Simulation summary

| crystal | space group | case | functional | remark | result | experimental value |
|---|---|---|---|---|---|---|
| Hf-Zn-Al compound HfZnAl2 | Cmcm, no. 63 | (132)-oriented surface | r2SCAN | - | E_vac − EF 4.0 eV | - |
| ilmenite FeTiO3 | R-3 | - | HSE06 | - | calculated electronic band gap 1.9 eV | - |
| CdAs2 (cadmium arsenide) | P-3m1, no. 164 | (01-11)-oriented surface | r2SCAN+D4 | - | E_vac − EF 4.0 eV | - |
| α-Cu3V2O8 | P-1 | - | HSE06 | without scattering by spins | a-axis lattice thermal conductivity at 300 K (BTE, HSE06) 8.61 W m⁻¹ K⁻¹; HSE06 phonon thermal conductivity in the b direction at 300 K from Boltzmann transport theory 3.89 W m⁻¹ K⁻¹; lattice thermal cond. κ_latt ∥ c (T = 300 K, HSE06, Boltzmann eq.) 7.23 W m⁻¹ K⁻¹; direction-averaged LTC in the isotopically pure limit at 300 K (phonon BTE at the HSE06 level) 7.10 W m⁻¹ K⁻¹; lattice thermal conductivity along the most conductive direction at 300 K from the Boltzmann transport equation with HSE06 11.83 W m⁻¹ K⁻¹ | - |
| La-Hg compound La3Hg13 | Amm2, no. 38 | wavelength: 350, thickness: 10 | PBEsol, for the best-conducting or the mean polarisation | - | lowest plasmon energy (best-conducting or mean polarization) 10.53 eV | - |
| Zr6CoSb2 | P-62m | - | Ziman's formula (on r2SCAN's electron-phonon coupling, with PBEsol's spin-orbit correction) | - | temperature coefficient of the phonon-limited resistivity at 300 K (r2SCAN, with any spin-orbit correction) 0.355 % per K | - |
| W2B (tungsten boride) | I4/mcm, no. 140 | - | r2SCAN | - | compression modulus 348 GPa | - |
| NaZr3N4 (sodium zirconium nitride) | Pm-3m, no. 221 | spin-orbit: if heavy | r2SCAN with the coupling to phonons | - | γ (r2SCAN, with SOC correction if any) 3.66 mJ/(mol K²) | - |
| SrCa2Y6O12 (strontium calcium yttrium oxide) | P-6, no. 174 | - | r2SCAN | - | volume per atom 14 Å3/atom | - |
| monoclinic Al2SrO4 | - | - | HSE06 | - | HSE06 lattice thermal conductivity along the most conductive direction at 300 K 2.76 W m⁻¹ K⁻¹ | - |
| BaPbAl4O8 (barium lead aluminum oxide) | Pm, no. 6 | - | HSE06 | without LO-TO splitting | ω_max(Γ) 890 cm-1 | - |
| NaSn3Se4 (sodium tin selenide) | Cmmm, no. 65 | - | r2SCAN+rVV10 | - | majority-minus-minority spin polarisation of the current 0.00 %; RMS Fermi velocity vF,rms 4.05 10⁵ m/s; minimum plasma energy ħω_p over all directions 2.60 eV; ρλ 28.5 10⁻¹⁶ Ω m²; ρ × λ (best axis) 24.8 10⁻¹⁶ Ω m²; resistivity × electron MFP, worst axis 33.9 10⁻¹⁶ Ω m² | - |
| LiCaN (lithium calcium nitride) | Pnma, no. 62 | - | optB86b-vdW | - | E_form -0.8 eV per atom | formation enthalpy = -217 kJ/mol (powder, high-temperature oxide melt drop solution calorimetry) |
| Sc-Ir-Pt compound Sc4Ir2Pt | Fd-3m, no. 227 | - | r2SCAN | - | volume per atom 19 Å3/atom | - |
| Bi2TeS2 | R3m, no. 160 | - | r2SCAN+rVV10 | - | piezoelectric d coefficient for hydrostatic loading 16.2 pC/N; lowest principal piezoelectric d coefficient (E ∥ polar axis) -0.6 pC/N; maximum shear-mode piezoelectric charge coefficient 42.8 pC/N; largest squared coupling factor of the thickness-shear mode 3.0 % | - |
| Ta-Mo compound Ta7Mo5 | P4/mmm, no. 123 | - | r2SCAN | - | volume per atom 17 Å3/atom | - |
| Fe5Ge | P-3m1 | double counting: fixed, bands: pbesol, kelvin: 600 | PBEsol+DMFT at 600 K with a fixed double counting, paramagnetic, with an assumed rate for phonons | - | DMFT-calculated dc resistivity in the PM phase at 600 K 130 μΩ·cm; thermopower S (DMFT, PM phase, 600 K) -2 μV/K | - |
| GaAgTeSe | Cc, no. 9 | - | HSE06 | - | net magnetization 0.0 Bohr magnetons per atom | - |
| LiNaAs2S4 | P1, no. 1 | - | r2SCAN+rVV10 | - | ρ_calc 3.02 g/cm^3; energy above the convex hull of competing phases 6 meV per atom; cohesive energy Ec 3.36 eV per atom | - |
| Dy2Fe5B4 (dysprosium iron boride) | Fmmm, no. 69 | - | r2SCAN | - | compression modulus 163 GPa | - |
| CdZn4S5 (cadmium zinc sulfide) | R3m, no. 160 | - | r2SCAN+rVV10 | - | E_form -0.9 eV per atom | - |
| Sr2HfO4 (strontium hafnium oxide) | P42/ncm, no. 138 | - | Boltzmann equation in r2SCAN | - | ratio of coherence conductivity κc to total lattice thermal conductivity κL at 300 K (BTE with the r2SCAN functional) 27.50 %; κL anisotropy (max/min) at 300 K from the r²SCAN phonon BTE 1.80; lattice thermal conductivity along the least conductive direction at 300 K (r2SCAN) 1.53 W m⁻¹ K⁻¹; average phonon linewidth-to-frequency ratio at 300 K from the Boltzmann transport equation with r2SCAN 4.76 %; orientation-averaged phonon thermal conductivity at 300 K from r²SCAN Boltzmann transport calculations 2.35 W m⁻¹ K⁻¹ | - |
| Al3AgAs2Te2 | Fmm2, no. 42 | - | r2SCAN | - | volume per atom 27 Å3/atom | - |
| Sc-Mn-Bi compound Sc6MnBi2 | P-62m, no. 189 | - | r2SCAN | - | ρ_calc 5.76 g/cm^3; energy above the convex hull of competing phases -35 meV per atom; cohesive energy Ec 4.05 eV per atom; N(EF) 0.43 per eV per atom | - |